Calculated properties

evGW0@r2SCAN gives wurtzite GaN in P63mc (+1.2% uniaxial strain along [11-20]) (remark: doubtful: the result may have an error that comes from the set-up or the analysis) a calculated smallest direct gap of 3.305 eV. In the lab, unstrained GaN (hexagonal, P63mc) shows a band gap of 3.4 eV.

RS-DDH predicts that ordered Ag<sub>2</sub>AuTa<sub>0.5</sub>Nb<sub>0.5</sub>S<sub>4</sub> in P-4m2, tetragonal has a calculated smallest direct gap of 2.907 eV.

GGA-PBEsol gives Ag<sub>8</sub>SF<sub>6</sub> in R-3, rhombohedral (biaxially strained by +1% in the (10-10) plane) (remark: doubtful: the gap is so narrow that the bands may be crossed or inverted) a calculated smallest direct gap of 0.260 eV.

GGA-PBEsol gives magnesium titanate in C2/m, monoclinic a calculated smallest direct gap of 3.916 eV. Experiment gives MgTiO3 (geikielite, R-3) a band gap of 3.7 eV.

r²SCAN predicts that Zn4SeSPo2 in I-4 (+1% uniaxial strain along [110]) has a calculated smallest direct gap of 0.863 eV.

optB88-vdW predicts that CuSn<sub>2</sub>GaO<sub>4</sub> (copper tin gallium oxide) in C2/m, monoclinic has a calculated smallest direct gap of 1.434 eV.

mBJ predicts that hexagonal LiO in P63/mmc (+1.6% biaxial strain in the (0001) plane) has a calculated smallest direct gap of 4.848 eV. As measured, unstrained LiO (P63/mmc) has an optical gap of 3.0 eV (powder, 295 K, UV/Vis diffuse reflectance).

DD-r2SCANH predicts that AgSnGaF<sub>6</sub> (silver tin gallium fluoride) in P312, trigonal (at 5 GPa) has a calculated smallest direct gap of 5.776 eV.

TPSS gives strontium zinc oxide in Cmcm, orthorhombic a calculated smallest direct gap of 2.163 eV. When SrZnO2 (Pnma) is measured, the band gap is 3.95 eV (nanostructure, optical absorption edge).

HSE predicts that LaAlCl6 in Fm-3m has a calculated smallest direct gap of 5.163 eV.

GW (G₀W₀@r2SCAN) gives Sr<sub>3</sub>Ga<sub>3</sub>Ge<sub>2</sub>SbO<sub>14</sub> in P321, trigonal (biaxially strained by -1.5% in the (0001) plane) a calculated smallest direct gap of 5.782 eV.

DD-PBE0 predicts that RbC (rubidium carbide) in P-62m, hexagonal (in the CsC lattice) has a calculated smallest direct gap of 6.514 eV.

HSE gives Sc2O2S in P-3m1 (-4.5% uniaxial strain along [0001], other dimensions held) a calculated smallest direct gap of 4.109 eV.

DD-r2SCANH+SOC predicts that LiYCl<sub>4</sub> (lithium yttrium chloride) in C2/m, monoclinic has a calculated smallest direct gap of 7.252 eV.

r2SCAN+D4 gives LiZn<sub>2</sub>GaS<sub>4</sub> (lithium zinc gallium sulfide) in I-42m, tetragonal a calculated smallest direct gap of 3.164 eV.

DD-r2SCANH gives Tl2SeSO5 in P1 a calculated smallest direct gap of 5.911 eV.